DFT results

CdI2-type SiS2 (space group P-3m1) by r²SCAN+D3(BJ) => V/N 18.1 Å³ per atom [expt.: SiS2 (I-42d): volume = 21.34 Å³/atom (diffraction)]
LiSe₈ (space group Cm) by DFT (r2SCAN) => V/N 30.7 Å³ per atom
HgGeBi₂ (space group I4̄2d), under uniaxial strain of -0.8% in the [110] direction by DFT (PBEsol) => V/N 34.4 Å³ per atom
Ti₃TaC₂Ge₂ (space group Pmm2), under uniaxial strain of -0.8% in the [001] direction by DFT (PBEsol) => V/N 13.9 Å³ per atom
Ru3CuCo3 (space group R3m) by MACE-MPA-0 (machine-learned potential) => V/N 12.6 Å³ per atom
NbHfPbBaO₆ (space group P4/nmm) by DFT (PBEsol) => V/N 13.7 Å³ per atom
Zr3O (space group P6322), +3% biaxial strain in the (11-20) plane by PET-MAD-S 1.6 (machine-learned potential) => V/N 18.6 Å³ per atom [expt.: unstrained Zr3O (R-3c): volume = 17.83 Å³/atom (diffraction)]
Hg2STe (space group Pmc21) by DFT (PBEsol) => V/N 29.8 Å³ per atom
NbZnLaBaO₆ (space group P1), under uniaxial strain of -3% in the [001] direction by MACE-MPA-0 (machine-learned potential) => V/N 13.8 Å³ per atom
La2Fe2O3S2 (space group I4/mmm), -1.2% uniaxial strain along [110] by DFT (PBEsol) => V/N 15.4 Å³ per atom
MoHf₈ (space group I4/mmm) by GAM => V/N 21.9 Å³ per atom
Sn₈InTlZn₆Ba₄ (space group I4̄2m) by hybrid DFT (HSE06) => V/N 27.3 Å³ per atom
NiO2 (space group Fm-3m) by r²SCAN+rVV10 => V/N 8.4 Å³ per atom
TaCo₂Si₂ (space group I4/mmm), under biaxial strain of +2.4% in the (100) plane by DFT (r2SCAN) => V/N 12.8 Å³ per atom
MnFe3In4 (space group P4/mmm) by optPBE-vdW => V/N 17.1 Å³ per atom
AlLaF₆ (space group Fm3̄m), under uniaxial strain of +2% in the [110] direction by DFT (PBEsol) => V/N 17.7 Å³ per atom
CuCo₇Ta₃Nb (space group P3m1) by DFT (PBEsol) => V/N 12.3 Å³ per atom
ZnNi₄Sc (space group F4̄3m), under biaxial strain of +0.75% in the (001) plane by DFT (r2SCAN) => V/N 12.5 Å³ per atom
Cu₃IrTa₄ (space group Pmmm) by DFT (r2SCAN) => V/N 15.0 Å³ per atom
HgCd₃SeS₃ (space group Amm2) by MACE-MPA-0 (machine-learned potential) => V/N 27.4 Å³ per atom
LiCo₂Zr₂ (space group Immm), under uniaxial strain of -1% in the [010] direction by DFT (PBEsol) => V/N 15.1 Å³ per atom
CuBr₂ (space group Pa3̄) by DFT (LDA) (remark: doubtful) => V/N 20.0 Å³ per atom [expt.: CuBr2 (C2/m): volume = 25.58 Å³/atom (293 K, diffraction)]
Al₂Zn₃S₅Se (space group R3), under biaxial strain of +2% in the (0001) plane by PET-OMat-S (machine-learned potential) => V/N 22.5 Å³ per atom
Al₅NiPt₂Co₂ (space group Amm2) by DFT (PBEsol) => V/N 12.7 Å³ per atom